First-principles data

Calculations on CoAg₂Cu (P2/m, #10) with MACE-MPA-0 (machine-learned potential) yield a polycrystalline shear modulus in the Voigt-Reuss-Hill approximation of 42.40 GPa, a Hill-averaged Young's modulus of 113.3 GPa, a polycrystalline Poisson's ratio ν (Hill average) of 0.337, a polycrystalline longitudinal elastic wave velocity v_l of 4.286 km/s, a polycrystalline shear wave velocity of 2.127 km/s and a Debye temperature derived from elastic moduli of 288.3 K.

Calculations on Hf₆AlSiC₄ (P6̄m2, #187) with PET-MAD-S 1.6 (machine-learned potential) yield a polycrystalline shear modulus in the Voigt-Reuss-Hill approximation of 114.9 GPa, a Hill-averaged Young's modulus of 277.5 GPa, a stiffness matrix element C11 of 315.4 GPa, a stiffness matrix element C12 of 83.84 GPa, a stiffness matrix element C13 of 93.91 GPa and a stiffness matrix element C33 of 254.8 GPa.

Calculations on PdAuSn₈ (C222, #21) with PET-MAD-S 1.6 (machine-learned potential) yield a polycrystalline shear modulus in the Voigt-Reuss-Hill approximation of 19.11 GPa, a Hill-averaged Young's modulus of 51.32 GPa, a polycrystalline Poisson's ratio ν (Hill average) of 0.343, a polycrystalline longitudinal elastic wave velocity v_l of 3.089 km/s, a polycrystalline shear wave velocity of 1.512 km/s and a Debye temperature derived from elastic moduli of 173.2 K.

With SevenNet-0+D3(BJ) (machine-learned potential), we obtain for Sb₂Te₃ (R3̄m, #166) a polycrystalline shear modulus in the Voigt-Reuss-Hill approximation of 12.20 GPa, a Hill-averaged Young's modulus of 33.45 GPa, a stiffness matrix element C11 of 62.70 GPa, a stiffness matrix element C12 of 31.09 GPa, a stiffness matrix element C13 of 36.34 GPa and a stiffness matrix element C33 of 56.93 GPa. In the lab, Sb2Te3 (R-3m) shows a shear modulus of 18 GPa (polycrystal, 300 K, resonant ultrasound) and a Young's modulus of 45 GPa (polycrystal, 300 K, resonant ultrasound).

With PET-OMAD-S (machine-learned potential), we obtain for RuWN₂ (R3̄m, #166) a polycrystalline shear modulus in the Voigt-Reuss-Hill approximation of 82.01 GPa, a Hill-averaged Young's modulus of 227.7 GPa, a stiffness matrix element C11 of 466.3 GPa, a stiffness matrix element C12 of 363.6 GPa, a stiffness matrix element C13 of 237.0 GPa and a stiffness matrix element C33 of 471.2 GPa.

Calculations on wurtzite CdTe (P63mc) with PBEsol+D3 yield a polycrystalline shear modulus in the Voigt-Reuss-Hill approximation of 13.31 GPa, a Hill-averaged Young's modulus of 36.43 GPa, a stiffness matrix element C11 of 65.03 GPa, a stiffness matrix element C12 of 39.67 GPa and a stiffness matrix element C13 of 32.92 GPa. In experiments on CdTe (F-43m), the shear modulus is 13.9 GPa (polycrystal). In experiments on CdTe (zincblende, F-43m), the Young's modulus is 37 GPa.

With PBEsol, we obtain for SnSi₃ (P3m1, #156) a polycrystalline shear modulus in the Voigt-Reuss-Hill approximation of 42.27 GPa, a Hill-averaged Young's modulus of 106.4 GPa, a stiffness matrix element C11 of 131.3 GPa, a stiffness matrix element C12 of 51.39 GPa, a stiffness matrix element C13 of 32.32 GPa and a stiffness matrix element C33 of 168.7 GPa.

With PBE, we obtain for Sn2Si3 (Imm2) a polycrystalline shear modulus in the Voigt-Reuss-Hill approximation of 37.27 GPa and a Hill-averaged Young's modulus of 92.67 GPa.